{"formula": "diamond cubic Si", "sg": "Fd-3m", "case": "at 3 GPa", "xc": "DFT-PBEsol", "mean electronic dielectric constant ε∞": 13.27, "directionally averaged lattice thermal conductivity κL at 300 K [W m-1 K-1]": 126.4, "average κL at 300 K (isotopically pure) [W m-1 K-1]": 133.3, "long-wavelength refractive index n∞ averaged over polarisation directions": 3.643, "birefringence Δn (ne − no)": 0.000, "experiment": "Si (Fd-3m) at ambient pressure: electronic permittivity = 12 (rounded value), refractive index = 3.49 (median index); Si (diamond, Fd-3m) at ambient pressure: thermal conductivity = 1.45 W/(cm K) (300 K)"}
{"formula": "tetragonal TaGeSi", "sg": "#129", "xc": "DFT-r2SCAN", "N(E) within ~0.2 eV of EF [states/eV per atom]": 0.260, "intraband plasma frequency ωp (isotropic average) [eV]": 5.713, "ωp (basal plane) [eV]": 6.119, "bare c-axis plasma frequency ωp,c [eV]": 4.797, "product of resistivity and electron mean free path, averaged over directions [10⁻¹⁶ Ω m²]": 13.41, "bulk resistivity × MFP, basal plane [10⁻¹⁶ Ω m²]": 12.06}
{"formula": "zinc-blende gallium arsenide", "sg": "#216", "case": "uniaxial [001] strain of +1.5%", "xc": "DFT-PBEsol", "conduction-band effective mass [mₑ]": 0.02, "experiment": "unstrained GaAs (F-43m): electron mass = 0.068 m_e (Γ valley)"}
{"formula": "NbMo", "sg": "Pm-3m", "xc": "LAK", "ΔHf [eV/atom]": -0.10}
{"formula": "cubic HfPd2Ga", "sg": "#225", "xc": "DFT-r2SCAN", "N(E) within ~0.2 eV of EF [states/eV per atom]": 0.533, "mean Fermi speed [10⁵ m/s]": 4.696}
{"formula": "w-boron nitride", "sg": "#186", "case": "9 GPa", "xc": "DFT-PBEsol", "remark": "without LO-TO splitting", "highest-frequency Γ mode without LO–TO splitting [cm-1]": 1133, "experiment": "BN (hexagonal, P63/mmc) at ambient pressure: highest zone-centre phonon = 1370 cm⁻¹ (Lorentz oscillator parameters from literature infrared data)"}
{"formula": "hexagonal Zr2TiN", "sg": "#194", "xc": "PET-MAD-S 1.6 (machine-learned potential)", "compression modulus [GPa]": 120}
{"formula": "ZnSiN2", "sg": "R-3m", "case": "-1.5% uniaxial strain along [1-100]", "xc": "DFT-PBEsol", "V/N [Å3/atom]": 8.5}
{"formula": "B3N2As", "sg": "I-4m2", "xc": "DFT-PBEsol", "lowest zone-center optical phonon frequency (negative if imaginary) [cm-1]": 255.6, "directionally averaged lattice thermal conductivity κL at 300 K [W m-1 K-1]": 118.0, "in-plane (⊥ c) lattice thermal conductivity at 300 K [W m-1 K-1]": 145.6, "average κL at 300 K (isotopically pure) [W m-1 K-1]": 122.3}
{"formula": "B2 IrAl", "case": "-1.5% biaxial strain in (001), no Poisson relaxation", "xc": "DFT-r2SCAN", "remark": "doubtful", "electron-phonon coupling strength λ": 0.102}
{"formula": "L12 PtAu3", "xc": "DFT-PBEsol", "polycrystalline P-wave velocity [km s⁻¹]": 3.438, "polycrystalline transverse sound velocity [km s⁻¹]": 1.137, "Debye temperature from elastic constants [K]": 151.4}
{"formula": "cubic rubidium telluride", "xc": "GW (G0W0@LDA)", "calculated minimum direct band gap [eV]": 3.398}
{"formula": "zinc-blende tin carbide", "xc": "vdW-DF-cx", "V/N [Å3/atom]": 16.1}
{"formula": "hexagonal NbCu", "sg": "#194", "xc": "DFT-PBEsol", "remark": "without LO-TO splitting", "highest-frequency Γ mode without LO–TO splitting [cm-1]": 337}
{"formula": "AuCuAl", "sg": "F-43m", "xc": "DFT-r2SCAN", "ΔHf [eV/atom]": -0.10}
{"formula": "akimotoite (magnesium metasilicate)", "xc": "GLLB-SC", "hole eff. mass (directional harmonic avg.) [mₑ]": 2.590}